Simulation summary

MACE-MPA-0 (machine-learned potential) predicts that Pb3SnCd2Te6 (P-3m1) has an atomic volume of 33 Å^3/atom.
DFT (PBEsol) predicts that Ag4CuCl5 (R3m) (+2.4% isotropic strain within the (0001) plane) has an atomic volume of 24 Å^3/atom.
In the lab, unstrained InP (F-43m) shows a volume of 25.41 Å³/atom (diffraction). Vashishta (force field) predicts that wurtzite InP (P63mc) (-2.4% isotropic strain within the (10-10) plane) has an atomic volume of 25 Å^3/atom.
Measurements on SnO2 (P42/mnm) find a volume of 11.92 Å³/atom (diffraction). HSE06 hybrid DFT gives anatase-type SnO2 an atomic volume of 14 Å^3/atom.
PET-MAD-S 1.6 (machine-learned potential) gives Sr2TaO4 (I4/mmm) an atomic volume of 14 Å^3/atom.
In experiments on NaNbO3 (Pbcm), the volume is 11.88 Å³/atom (diffraction). DFT (PBEsol) gives NaNbO3 (P4mm) an atomic volume of 12 Å^3/atom.
DFT (PBEsol) predicts that ZrGaAl2 (P4/mmm) has an atomic volume of 17 Å^3/atom.
DFT (PBEsol) predicts that CrPt2Ga (P4/mmm) has an atomic volume of 14 Å^3/atom.
DFT (PBEsol) gives Ta3V3N10 (Amm2) (+0.5% isotropic strain within the (001) plane) an atomic volume of 12 Å^3/atom.
r2SCAN+D3(BJ) gives Ti3STe5 (P3m1) (+1% biaxial strain in the (0001) plane) an atomic volume of 26 Å^3/atom.
PET-MAD-S 1.6 (machine-learned potential) predicts that B6NP4As (P3m1) has an atomic volume of 11 Å^3/atom.
DFT (PBEsol) predicts that K2LiScBr6 (I4/m) (+0.75% isotropic strain within the (001) plane) has an atomic volume of 29 Å^3/atom.
When unstrained Ti2N (P42/mnm) is measured, the volume is 12.37 Å³/atom (diffraction). HSE06 hybrid DFT gives epsilon-Ti2N (P42/mnm) (-3% strain applied along the [001] axis) an atomic volume of 12 Å^3/atom.
MS-B86bl gives Mo4CuGeC2 (P-6m2) an atomic volume of 13 Å^3/atom.
revTPSS gives Pb2HfNbSe6 (P4/mmm) an atomic volume of 27 Å^3/atom.
PET-OMAD-S (machine-learned potential) gives SrAg2SeTe (P3m1) (+3% isotropic strain within the (10-10) plane) an atomic volume of 27 Å^3/atom.